Simulation summary

intermetallic Ti₅Co₆Cu (No. 71), -3% strain applied along the [001] axis by DFT (r2SCAN) => volume 12.3 Å³/atom
Al4 C2 S1 Se1 (No. 82) by SOGGA => volume 15.7 Å³/atom
intermetallic Fe₃Co₄Pt₃ (No. 156) by DFT (PBEsol) => volume 12.4 Å³/atom
intermetallic Co₃Pd₅ (No. 123) by PET-OMat-S (machine-learned potential) => volume 13.8 Å³/atom
YbTaO4 (I41/amd) by DFT (PBEsol) => volume 13.9 Å³/atom [experimental value: YbTaO4 (P2/c): volume = 11.96 Å³/atom (diffraction)]
Ca1 N1 Pb2 Sb1 (No. 123) by OFR2 => volume 24.1 Å³/atom
hafnium chromium nitride Hf₅CrN₆ (No. 12) by DFT (PBEsol) (remark: not the ground state) => volume 11.0 Å³/atom
C1 Ge5 Si4 (No. 44), under biaxial strain of +1% in the (001) plane by GFN1-xTB (tight binding) => volume 20.4 Å³/atom
beryllium manganese telluride BeMn₃Te₄ (No. 115), +1.5% strain applied along the [110] axis by SevenNet-l3i5 (machine-learned potential) => volume 29.9 Å³/atom
intermetallic Ni₂Fe₂Co₃ (No. 160) by MEAM (force field) => volume 11.3 Å³/atom
bismuth thallium fluoride BiTlF₆ (No. 225) by PET-OMat-S (machine-learned potential) => volume 22.2 Å³/atom
Ga6 In1 P4 Sb3 (No. 8) by DFT (PBEsol) => volume 24.1 Å³/atom
Br1 O1 Tl1 (No. 59) by r2SCAN+D3(BJ) => volume 23.1 Å³/atom
scheelite-type BaWO4 (I41/a) by DFT (r2SCAN) => volume 16.9 Å³/atom
hafnium cobalt boride HfCo₃B₂ (No. 191) by DFT (PBEsol) => volume 9.9 Å³/atom [experimental value: volume = 10.27 Å³/atom (diffraction)]
scandium aluminum nitride Sc₄Al₃N₇ (No. 160) by DFT (r2SCAN) => volume 10.0 Å³/atom